ScAgKCsCl6 (No. 216), point defect Mg_Ag, 1-in-4 replacement by r2SCAN → lattice constant a 10.34 Å, average nearest-neighbor distance at the 6-coordinate dopant site 2.542 Å, ΔV/V (per-atom volumes) -1.438 %
ZrCo6Ge6 (P-31m), Si substituting for Ge (site 3 of 3), 1 in 18 by PBE → lattice constant a 5.059 Å, c 7.753 Å, average nearest-neighbor distance at the 6-coordinate dopant site 2.375 Å, ΔV/V (per-atom volumes) -0.491 %
MoS2, sheet by PBEsol → lattice constant a 3.140 Å, thickness d from the bottommost to the topmost atom 3.120 Å
Bi2Pd (I4/mmm) by PBE+D3(BJ) → lattice constant a 3.362 Å, c 12.74 Å, calculated density 12.10 g/cm^3, mean nearest-neighbour (NN) spacing 2.967 Å, average layer-to-layer distance 6.369 Å; vs lab value: a = 3.37, c = 12.96 Å (powder X-ray diffraction), density = 11.87 g/cm³ (β, X-ray density)
Ga3Al4P5As2 (No. 160), point defect Pb_Al (site 4 of 4), doped with 25% lead by PBEsol → lattice constant a 3.937 Å, c 69.79 Å, average nearest-neighbor distance at the 4-coordinate dopant site 2.707 Å, ΔV/V (per-atom volumes) 6.155 %
Y2MgS4 (No. 141) by PBEsol → lattice constant a 7.811 Å, c 11.04 Å
GeSi2 (No. 1), point defect Sb_Ge (next to 1 Ge and 3 Si), 1-in-8 replacement by PBEsol → lattice constant a 3.919 Å, unit-cell parameter b 6.776 Å, c 10.31 Å, average nearest-neighbor distance at the 4-coordinate dopant site 2.576 Å, ΔV/V (per-atom volumes) 1.490 %
SnInAg2 (No. 123), point defect Al_Sn, doped with 25% aluminum by PBEsol → lattice constant a 4.309 Å, c 4.269 Å, average nearest-neighbor distance at the 12-coordinate dopant site 2.971 Å, ΔV/V (per-atom volumes) -2.641 %
In3Al2As5 (R3m) by r2SCAN → lattice constant a 4.194 Å, c 51.52 Å
wurtzite indium nitride (No. 186), point defect Zn_In, 1-in-18 replacement by PBE → lattice constant a 3.566 Å, c 5.771 Å, average nearest-neighbor distance at the 4-coordinate dopant site 2.088 Å, ΔV/V (per-atom volumes) -1.250 %
cuprite (cuprous oxide) by PBE → lattice constant a 4.309 Å; vs lab value: a = 4.27 Å (cuprite)
calcite-type aluminum orthoborate by r2SCAN → lattice constant a 4.465 Å, c 13.75 Å; vs lab value: a = 4.464, c = 13.745 Å (diffraction)
MoNbN2 (No. 187) by PBEsol → lattice constant a 2.892 Å, c 5.670 Å
SnZnS3 (No. 161) by PBE → lattice constant a 6.425 Å, c 17.36 Å, calculated density 4.499 g/cm^3, mean nearest-neighbour (NN) spacing 2.480 Å, mean interatomic distance between tin and its 6 nearest neighbouring atoms 2.606 Å
MgB2TiO6 (No. 148) by PBE → lattice constant a 4.691 Å, c 14.76 Å
Si4C3Ge (No. 25) by r2SCAN → lattice constant a 3.155 Å, unit-cell parameter b 6.712 Å, c 4.663 Å
Si3CGe2 (No. 8), point defect B_C (site 2 of 2), doped with 16.7% boron by PBEsol → lattice constant a 12.21 Å, unit-cell parameter b 3.588 Å, c 10.39 Å, average nearest-neighbor distance at the 4-coordinate dopant site 2.070 Å, ΔV/V (per-atom volumes) 0.744 %
HfZrS4 (P-3m1), I substituting for S (site 3 of 4), 1 in 24 by PBE+D3(BJ) → lattice constant a 3.619 Å, c 23.38 Å, average nearest-neighbor distance at the 3-coordinate dopant site 2.971 Å, ΔV/V (per-atom volumes) 2.083 %
Hf3Si3N8 (No. 146), point defect C_N (next to 3 Si), doped with 6.25% carbon by PBE → lattice constant a 9.346 Å, c 6.702 Å, average nearest-neighbor distance at the 3-coordinate dopant site 1.912 Å, ΔV/V (per-atom volumes) 1.222 %
MoTiN2 (No. 174), point defect Hf_Ti (site 1 of 3), doped with 16.7% hafnium by PBEsol → lattice constant a 5.089 Å, c 5.577 Å, average nearest-neighbor distance at the 6-coordinate dopant site 2.151 Å, ΔV/V (per-atom volumes) 2.009 %
ZnSiSb2 (No. 156) by PBE → lattice constant a 4.318 Å, c 7.093 Å
ice VIII (water) by PBE+D3(BJ) (remark: doubtful) → lattice constant a 4.699 Å, c 6.770 Å; vs lab value: a = 4.8, c = 6.99 Å (ice VIII, 110 K)
Bi8TeSe3 (No. 156), point defect Sb_Bi (site 6 of 8), 1-in-32 replacement by PBE+D3(BJ) → lattice constant a 4.209 Å, c 24.20 Å, average nearest-neighbor distance at the 6-coordinate dopant site 3.222 Å, ΔV/V (per-atom volumes) -0.283 %
HfTiSi2 (P21/m) by PBEsol → lattice constant a 5.107 Å, unit-cell parameter b 3.690 Å, c 6.684 Å, calculated density 7.450 g/cm^3, mean nearest-neighbour (NN) spacing 2.520 Å, lattice parameter β (conventional cell) 91.03 °
Ga5PAs4 (No. 8) by r2SCAN → lattice constant a 6.887 Å, unit-cell parameter b 3.976 Å, c 16.39 Å
Cd2BaCSe (No. 156), ε_biaxial = -1%, strain plane (0001) in the ordered-cell basis by PBE → lattice constant a 4.233 Å, c 7.792 Å
B20 CoSi (P213) by r2SCAN → lattice constant a 4.384 Å; vs lab value: a = 4.444 Å (cubic chiral B20 (FeSi type), single crystal, 300 K, single-crystal X-ray diffraction)
AlGa3Sb4 (No. 156) by r2SCAN → lattice constant a 4.334 Å, c 14.28 Å
Hg3Li (No. 194) by r2SCAN → lattice constant a 6.457 Å, c 4.784 Å; vs lab value: a = 6.253, c = 4.804 Å (Ni3Sn type, hexagonal)
Nb2C (P-3m1) by PBE → lattice constant a 3.132 Å, c 4.979 Å, calculated density 7.766 g/cm^3, mean nearest-neighbour (NN) spacing 2.194 Å, shortest interatomic distance 2.194 Å; vs lab value: a = 3.128, c = 4.974 Å (Mo2C type, pseudohexagonal), density = 7.85 g/cm³ (Mo2C type, x-ray)
BiScSb2Te6, point defect Ge_Sb (site 1 of 2) in a sheet, 1-in-4 replacement by PBEsol → lattice constant a 4.170 Å, unit-cell parameter b 7.312 Å, thickness d from the bottommost to the topmost atom 7.274 Å, average nearest-neighbor distance at the 6-coordinate dopant site 2.935 Å, per-atom area change ΔA/A_0 -1.858 %
AlScN2 (No. 123) by PBE → lattice constant a 3.058 Å, c 4.343 Å, calculated density 4.086 g/cm^3, mean nearest-neighbour (NN) spacing 2.162 Å, shortest interatomic distance 2.162 Å